Calculated properties

We ran HSE06 on LiZrPtGa [F-43m] and found that its computed smallest direct gap is 2.362 eV.

When InGaSbAs [P4/nmm, no. 129] is calculated with PBEsol (remark: doubtful: the cell and its end members may not have kept one structure), the energy of mixing from InGaSb2 and InGaAs2 in the P4/nmm structure is -0.580 meV/atom.

Experimentally, unstrained CaFe2Si2 (I4/mmm) has c = 10.185 Å (powder X-ray diffraction). When CaFe2Si2 [I4/mmm, no. 139] (+2% [100] uniaxial strain) is calculated with r2SCAN, the lattice constant c is 10.49 Å, the density is 4.399 g/cm³, the mean distance to the nearest neighbour is 2.488 Å, the shortest distance from Fe to its first shell of neighbours is 2.359 Å, the longest distance from Fe to its first shell of neighbours is 2.391 Å and the mean transverse strain is -0.676 %.

When AlLa2Y [P4/mmm, no. 123] is calculated with PBEsol, the density is 5.630 g/cm³, the mean distance to the nearest neighbour is 3.353 Å, the lattice constant a is 5.487 Å, the lattice constant c is 3.857 Å and the mean distance from the Al site to its 14 nearest neighbours is 3.576 Å.

We ran PBEsol on TaAu [P4/nmm, no. 129] (remark: doubtful: the cell is unstable against strain in DFT) and found that its elastic constant C11 is 205.8 GPa, its elastic constant C12 is 278.4 GPa, its elastic constant C13 is 164.2 GPa, its elastic constant C33 is 336.6 GPa and its elastic constant C44 is 87.41 GPa.

When MgSc2SeSTe2 [P1, no. 1] (constrained to the MgIn2SeSTe2 lattice) is calculated with r2SCAN, the computed band gap is 1.7 eV.

We ran HSE06+D3(BJ) on Sc3VO4Br4 [Fmm2, no. 42] (at 6 gigapascals) and found that its lowest optical phonon at the zone centre (negative if imaginary) is 49.32 cm⁻¹.

When B2NP [R3m, no. 160] ((0001) in-plane biaxial strain of +1.5%, no out-of-plane cell relaxation) is calculated with SevenNet-l3i5 (machine-learned potential) (remark: without LO-TO splitting), the highest zone-center phonon is 1052 cm-1.